Compound  Symmetry  System  Method  Remark  Result  experiment
La3Si2  P4/mbm  -  PBE+D3  -  lattice constant a 7.834 Å; lattice constant c 4.369 Å  a = 7.87, c = 4.5 Å
CrO2Pd  R-3m  -  PBE+U  -  volume 11.6 Å³ per atom  -
Ru2MnGe  Fm-3m  -  revPBE+D3  -  volume 13.0 Å³ per atom  -
gamma-copper monoiodide  -  -  vdW-DF2  without LO-TO splitting  top optical phonon 93 cm⁻¹  highest zone-centre phonon = 126 cm⁻¹ (300 K, inelastic neutron scattering)
BaCuSF  P4/nmm  -  DFT (r2SCAN)  -  volume 19.2 Å³ per atom  -
GaTi2  P6_3/mmc  -  BLYP  -  lattice constant a 4.583 Å; lattice constant c 5.524 Å  a = 4.51, c = 5.5 Å (Ni2In type, approximate composition, X-ray diffraction)
sphalerite zinc telluride  -  on the r2SCAN+rVV10 structure  DFT (r2SCAN)  -  electronic permittivity 7.83  electronic permittivity = 7.28 (sphalerite)
CeClMoO4  Pc  -  hybrid DFT (HSE06)  -  spin moment of Ce 0.95 μB; spin moment of Mo 0.00 μB  -
spinel zinc iron oxide  Fd-3m  -  r2SCAN+D4  -  volume 10.8 Å³ per atom  volume = 10.74 Å³/atom (diffraction)
Rb3Ta2AsS11  Cc  -  hybrid DFT (HSE06)  -  volume 28.1 Å³ per atom  volume = 25.67 Å³/atom (100 K, diffraction)
olivine-type S4Tm2Zn  -  -  DFT-PBEsol  -  volume 22.5 Å³ per atom  volume = 23.21 Å³/atom (diffraction)
CsCl-type HfRu  -  -  PET-MAD (a learned potential that was trained on r2SCAN), at its own relaxed structure and not DFT's  -  volume 17.0 Å³ per atom  volume = 16.90 Å³/atom (diffraction)
alpha-quartz-type gallium(III) arsenate  -  -  RPBE  -  elastic constant C33 79.3 GPa; elastic constant C44 30.6 GPa; elastic constant C66 18.7 GPa  C33 = 103.5 GPa (single crystal, Brillouin spectroscopy), C44 = 30.7 GPa (single crystal, Brillouin spectroscopy), C66 = 19.2 GPa (experiment quoted from Cambon et al.)
CdSb  Pbca  -  revPBE+D3  -  isotropic shear modulus 17.8 GPa; isotropic Young's modulus 47.6 GPa; isotropic Poisson's ratio 0.338; elastic constant C11 69.2 GPa; elastic constant C12 38.6 GPa; elastic constant C13 31.7 GPa  -
brucite MDH  P-3m1  -  DFT (r2SCAN)  -  lattice constant a 3.137 Å; lattice constant c 4.667 Å  a = 3.147, c = 4.769 Å (brucite, 299 K, X-ray diffraction)
calcium tantalum gallium silicate  P321  -  optB88-vdW  -  computed band gap 4.00 eV  -